Calculated properties

Calculations on orthorhombic C<sub>2</sub>N<sub>2</sub>S<sub>3</sub> (Pnma) (in the C<sub>2</sub>N<sub>2</sub>Se<sub>3</sub> lattice) with DD-RSH-CAM yield a calculated minimum direct band gap of 5.571 eV.

Calculations on rhombohedral Zn<sub>3</sub>Hg<sub>3</sub>CdSe<sub>7</sub> (R3m) with HSE06 yield a calculated minimum direct band gap of 0.664 eV and a 50th-percentile optical transition energy of 5.070 eV.

Calculations on trigonal Bi<sub>2</sub>S<sub>3</sub> (P31c) (+1.6% (0001) biaxial strain) with HSE06 yield a calculated minimum direct band gap of 1.944 eV, a hole eff. mass (directional harmonic avg.) of 1.339 m_e, a total energy per atom referenced to zero strain of 1.769 meV per atom and an average in-plane stress (σ<sub>xx</sub> + σ<sub>yy</sub>)/2 (tensile > 0) of 0.725 GPa. Measurements on Bi2S3 (Pnma) find a smallest direct gap of 1.7 eV (electrodeposited film).

Calculations on orthorhombic Sc<sub>2</sub>CaO<sub>4</sub> (Pnma) (ε_[010] = +1.5%, uniaxial) with HSE06 yield a calculated minimum direct band gap of 5.216 eV.

With TASK, we obtain for PbMgSeTe (P4mm) a calculated minimum direct band gap of 0.966 eV.

With r2SCAN, we obtain for CsBrF6 (R-3m) a calculated minimum direct band gap of 4.205 eV.

With HSE06, we obtain for SrCaY4O8 (F-43m) (-0.8% biaxial strain in the (001) plane) a calculated minimum direct band gap of 5.750 eV.

Calculations on tetragonal La<sub>2</sub>Sb<sub>2</sub>O<sub>4</sub>I<sub>3</sub>Br (I4mm) with HSE06+D3 yield a calculated minimum direct band gap of 2.633 eV.

Calculations on trigonal Ti<sub>2</sub>ZrCa<sub>3</sub>O<sub>9</sub> (P-3m1) with DD-RSH-CAM yield a calculated minimum direct band gap of 5.115 eV.

Calculations on orthorhombic SeO<sub>2</sub>Cl<sub>2</sub> (Fdd2) with DD-RSH-CAM yield a calculated minimum direct band gap of 6.247 eV.

With HSE06, we obtain for orthorhombic Pd<sub>3</sub>Tl<sub>2</sub>Se<sub>4</sub> (Fmmm) a calculated minimum direct band gap of 0.559 eV.

Calculations on TaCs₂OCl₅ (#107) with WC yield a calculated minimum direct band gap of 2.806 eV.

Calculations on tetragonal Bi<sub>2</sub>Ba<sub>4</sub>S (I4/mmm) (at 3 gigapascals) with r2SCAN yield a calculated minimum direct band gap of 0.788 eV.

With mTASK, we obtain for rhombohedral SnTiZrS<sub>6</sub> (R3) a calculated minimum direct band gap of 1.829 eV.

With rVV10, we obtain for triclinic C<sub>7</sub>H<sub>6</sub>BrN<sub>3</sub>O<sub>4</sub>S<sub>2</sub> (P1) (remark: doubtful: the cell isn't fully relaxed) a calculated minimum direct band gap of 3.329 eV.

Calculations on orthorhombic ZrCdF<sub>6</sub> (Cmme) (in the PbZrF<sub>6</sub> lattice) with HSE06 yield a calculated minimum direct band gap of 6.376 eV and a 50th-percentile optical transition energy of 12.30 eV.

Calculations on monoclinic C<sub>9</sub>H<sub>6</sub>CrO<sub>3</sub> (P2<sub>1</sub>/m) (at 2 gigapascals) with LDA yield a calculated minimum direct band gap of 3.194 eV.

Calculations on rhombohedral CdMgSe<sub>2</sub> (R3m) with LDA yield a calculated minimum direct band gap of 0.969 eV.

Calculations on rhombohedral Ga<sub>2</sub>B<sub>2</sub>P<sub>3</sub>Sb (R3m) (+4.5% (0001) biaxial strain) with vdW-DF-cx yield a calculated minimum direct band gap of 0.184 eV.

With HSE06, we obtain for Ag3AsO4 (R3c) (+1% uniaxial strain along [11-20]) a calculated minimum direct band gap of 1.417 eV. Measurements on unstrained Ag3AsO4 (P-43n) find a band gap of 1.55 eV (powder, diffuse reflectance).

With r²SCAN+D3(BJ), we obtain for LiH3N3C3Se3Cl (R3m) (at 2 GPa) a calculated minimum direct band gap of 1.511 eV.

Calculations on triclinic Ag<sub>2</sub>BeSiTe<sub>3</sub>S (P1) with HSE06 yield a calculated minimum direct band gap of 2.104 eV and a 50th-percentile optical transition energy of 5.377 eV.

With HSE06, we obtain for In4SSe5 (C2/m) (remark: doubtful) a calculated minimum direct band gap of 0.554 eV.

With TPSSh, we obtain for orthorhombic Zn<sub>8</sub>SeTe<sub>7</sub> (Pmm2) (shear strain of +1.2% between the [100] and [001] directions) a calculated minimum direct band gap of 1.773 eV and a 50th-percentile optical transition energy of 5.233 eV.